First-principles data

Formula  Space group  System  Method  Result  expt.
thallium zinc sulfide (Tl₂ZnS₂)  No. 72  -  r2SCAN+rVV10  net magnetic moment μ 0.00 Bohr magnetons per atom  -
thallium molybdenum selenide (Tl₃Mo₃Se₄)  No. 176  non-spin-polarized  r2SCAN meta-GGA  atomic volume 26.3 Å3/atom  -
Mn-Ni-Zn compound Mn₂Ni₂Zn  No. 44  -  r2SCAN meta-GGA  maximum local magnetic moment 3.80 μB; saturation magnetization 1.69 T; absolute value of the spin polarization at EF 21 %; min(E_non-FM) − EFM 10 meV per magnetic atom  -
Mg5ZnP2N2  I422  -  r2SCAN+rVV10  atomic volume 14.1 Å3/atom  -
cesium barium tin chloride (Cs₂Ba₃SnCl₄)  No. 71  -  HSEsol  computed bandgap energy 0.30 eV  -
lithium tantalum nitride (LiTaN₂)  No. 166  -  r2SCAN+rVV10  density 8.70 g/cm³; crystal binding energy relative to isolated atoms 6.16 eV/atom  -
Lu-Re compound LuRe₂  No. 227  -  r2SCAN meta-GGA  net magnetic moment μ 0.00 Bohr magnetons per atom  -
RbAuI2  I-42m  -  r2SCAN meta-GGA  electronic part of the relative permittivity at the r²SCAN level 4.05  -
Heusler LiAg2In  Fm-3m  -  DFT (PBE)  atomic volume 18.3 Å3/atom  volume = 17.72 Å³/atom (diffraction)
lithium titanium oxide (LiTiO₂)  No. 141  -  r2SCAN meta-GGA  density 4.18 g/cm³; E_hull (compound itself excluded from the hull) -18 meV/atom; crystal binding energy relative to isolated atoms 5.86 eV/atom  LiTiO2 (Fm-3m): density = 3.8 g/cm³ (powder, cubic, disordered Li and Ti)
Ra2AcTaO6  I4/m  -  r2SCANh  computed bandgap energy 4.85 eV  -
strontium niobium molybdenum oxide (Sr₂NbMoO₆)  No. 14  -  r2SCAN+rVV10  maximum local magnetic moment 1.38 μB; saturation magnetization 0.00 T; min(E_non-FM) − EFM -151.2 meV per magnetic atom  -
sodium bismuth aluminum oxide (Na₄BiAlO₆)  No. 5  -  r2SCAN meta-GGA  net magnetic moment μ 0.00 Bohr magnetons per atom  -
thallium cobalt oxide (TlCoO₂)  No. 155  -  r2SCAN meta-GGA  formation energy from the elements -0.98 eV/atom  -
AgP₃Se₆  No. 146  -  r2SCAN+rVV10  density 4.73 g/cm³; E_hull (compound itself excluded from the hull) 19 meV/atom; crystal binding energy relative to isolated atoms 3.07 eV/atom  -
zinc chromium fluoride (ZnCrF₆)  No. 148  -  r2SCAN+U  atomic volume 11.9 Å3/atom  -
K2ZnGe3  P6/mmm  no spin  r2SCAN meta-GGA  density 3.63 g/cm³; Fermi-level density of states 0.233 per eV per atom  -
CoH3TeO6  P63  compare: mixture  PBE against the same mixture  PBE energy relative to the mixture of competing phases 20 meV/atom  -
KVOF₃  No. 36  -  HSE06 hybrid DFT  computed bandgap energy 4.26 eV  -
Zn2B2O5  Imm2  -  r2SCAN meta-GGA  net magnetic moment μ 0.00 Bohr magnetons per atom  -
Li2ZrWN4  I-4  -  HSE06 hybrid DFT  computed smallest valence-to-conduction band separation at the same k-point 3.53 eV  -
Fe-Co-Ga compound Fe₄Co₃Ga  No. 166  -  r2SCAN meta-GGA  formation energy from the elements -0.17 eV/atom  -
CdNi2O4  I41/amd  -  r2SCAN+U  formation energy from the elements -1.06 eV/atom  -
lanthanum iridium phosphide (LaIrP)  No. 109  -  r2SCAN meta-GGA  density 9.71 g/cm³; crystal binding energy relative to isolated atoms 6.14 eV/atom; Fermi-level density of states 0.53 per eV per atom  -